DFT results

We ran r2SCAN on UHfZr2C4 in R3m and found that its average volume per atom is 13.6 Å³/atom. When La3Zn2Sn2 in Immm is calculated with r²SCAN+rVV10, the average volume per atom is 28.2 Å³/atom. In the lab, La2Pd2O5 (P42/m) shows a volume of 14.05 Å³/atom (diffraction). When La2Pd2O5 in P42/m is calculated with r2SCAN, the average volume per atom is 14.1 Å³/atom. When MnSnSb2O8 in Cmmm is calculated with r2SCAN, the average volume per atom is 11.9 Å³/atom. When GeV3O9 in P-1 is calculated with r²SCAN+U, the average volume per atom is 13.5 Å³/atom. We ran HSE06 on Ca3TiV12O32 in C2/m and found that its average volume per atom is 13.0 Å³/atom. Experiment gives Ba2CoO4 (Pnma) a volume of 16.52 Å³/atom (diffraction). We ran r2SCAN on Ba2CoO4 in Pnma and found that its average volume per atom is 16.8 Å³/atom. When MgAgSb (I-4c2) is measured, the volume is 22.27 Å³/atom (diffraction). When alpha-magnesium silver antimonide is calculated with r2SCAN, the average volume per atom is 22.4 Å³/atom. We ran r2SCAN on Ca7Ge3N2 in I4/mmm and found that its average volume per atom is 23.4 Å³/atom. We ran r²SCAN+rVV10 on Co2Ga2Ge in P-3m1 and found that its average volume per atom is 13.2 Å³/atom. We ran r2SCAN on Pd4Au in Immm and found that its average volume per atom is 15.5 Å³/atom. Experiment gives La2MgTiO6 (P21/c) a volume of 12.10 Å³/atom (diffraction). We ran r²SCANh on La2MgTiO6 (lanthanum magnesium titanate) in P21/c and found that its average volume per atom is 12.1 Å³/atom. Experiment gives BaSeO4 (Pnma) a volume of 15.63 Å³/atom (293 K, diffraction). When BaSeO4 (barium selenate) in I41/a is calculated with r2SCAN, the average volume per atom is 15.9 Å³/atom. In experiments on AuSb2 (Fm-3m), the volume is 24.57 Å³/atom (diffraction). We ran r2SCAN on AuSb2 (gold diantimonide) in C2/c and found that its average volume per atom is 27.7 Å³/atom. We ran r2SCAN on ZrIn3 in I4/mmm and found that its average volume per atom is 22.4 Å³/atom. We ran r2SCAN on Hf4PdCu in Cmmm and found that its average volume per atom is 18.9 Å³/atom.